First-principles data

Experimentally, InP (F-43m) has a volume of 25.41 Å³/atom (diffraction). PBE+D3 predicts that zinc-blende InP (F-43m) has an atomic volume of 25.6 A^3/atom.

As measured, Co4Nb2O9 (P-3c1) has a volume of 10.96 Å³/atom (diffraction). r²SCAN+rVV10 predicts that Co4Nb2O9 (P-3c1) has an atomic volume of 10.7 A^3/atom.

Experimentally, Rb2ZrF6 (P-3m1) has a volume of 17.60 Å³/atom (diffraction). revTPSS gives trigonal rubidium hexafluorozirconate (Rb2ZrF6) (#164) an atomic volume of 18.2 A^3/atom.

Experiment gives Ni3S4 (Fd-3m) a volume of 15.10 Å³/atom (diffraction). PET-OMat (a learned potential that was trained on PBE), at its own relaxed structure and not DFT's gives polydymite (trinickel tetrasulfide) an atomic volume of 15.0 A^3/atom.

As measured, ZnWO4 (P2/c) has a volume of 11.03 Å³/atom (diffraction). PBEsol, at 300 K with vibrations, on the crystal relaxed again in that predicts that monoclinic zinc tungsten oxide (ZnWO4) (#13) has an atomic volume of 11.0 A^3/atom.

Experiment gives Pt2V (Immm) a volume of 14.39 Å³/atom (diffraction). SCAN predicts that MoPt2-type Pt2V has an atomic volume of 14.2 A^3/atom.

In experiments on K2Si2O5 (Cc), the volume is 15.15 Å³/atom (150 K, diffraction). PET-MAD (a learned potential that was trained on r²SCAN), at its own relaxed structure and not DFT's predicts that monoclinic dipotassium disilicate (K2Si2O5) (#9) has an atomic volume of 15.3 A^3/atom.

vdW-DF-cx predicts that manganese(II) aluminate spinel has an atomic volume of 9.9 A^3/atom.

As measured, LiIO3 (P63) has a volume of 13.44 Å³/atom (diffraction). HSE06+D3 predicts that hexagonal lithium iodate (LiIO3) (#173) has an atomic volume of 12.6 A^3/atom.

Experiment gives Hf3N4 (I-43d) a volume of 10.75 Å³/atom (diffraction). optB88-vdW predicts that Th3P4-type trihafnium tetranitride has an atomic volume of 10.8 A^3/atom.

Experimentally, Ru (P63/mmc) has a volume of 13.55 Å³/atom (diffraction). revPBE predicts that hcp Ru (P63/mmc) has an atomic volume of 13.9 A^3/atom.

Measurements on CoGa3 (P42/mnm) find a volume of 15.60 Å³/atom (diffraction). r²SCAN+rVV10 predicts that CoGa3 (P42/mnm) has an atomic volume of 15.1 A^3/atom.

LAK gives rhombohedral indium(II) selenide an atomic volume of 32.0 A^3/atom.

B3LYP gives full-Heusler MnCo2Ge an atomic volume of 12.1 A^3/atom.

Experimentally, Nb5Si3 (I4/mcm) has a volume of 16.03 Å³/atom (diffraction). LDA gives tetragonal pentaniobium trisilicide (Nb5Si3) (#140) an atomic volume of 15.6 A^3/atom.

As measured, Gd5Si3 (P63/mcm) has a volume of 25.19 Å³/atom (diffraction). r²SCAN predicts that hexagonal gadolinium silicide (Gd5Si3) (#193) has an atomic volume of 25.6 A^3/atom.

In experiments on Tl3AsSe3 (R3m), the volume is 28.50 Å³/atom (diffraction). PBE gives rhombohedral thallium arsenic selenide (Tl3AsSe3) (#160) an atomic volume of 31.4 A^3/atom.

rVV10 predicts that rhombohedral Na3Li(SO4)2·6H2O (#161) has an atomic volume of 9.6 A^3/atom.

r²SCANh gives cadmium silicon diphosphide chalcopyrite an atomic volume of 21.1 A^3/atom.

Experiment gives Li2Te (Fm-3m) a volume of 22.93 Å³/atom (diffraction). HSEsol gives antifluorite dilithium telluride (#225) an atomic volume of 22.3 A^3/atom.

When Ni3Ti (P63/mmc) is measured, the volume is 11.67 Å³/atom (diffraction). r²SCAN predicts that eta-Ni3Ti (#194) has an atomic volume of 11.4 A^3/atom.

In experiments on La3Te4 (I-43d), the volume is 31.88 Å³/atom (diffraction). r²SCAN gives cubic lanthanum telluride (La3Te4) (#220) an atomic volume of 32.8 A^3/atom.

As measured, PbCl2 (Pnma) has a volume of 25.91 Å³/atom (diffraction). rev-vdW-DF2 gives cotunnite (plumbous chloride) (#62) an atomic volume of 26.2 A^3/atom.

PBE gives B20 AlPt (#198) an atomic volume of 14.8 A^3/atom.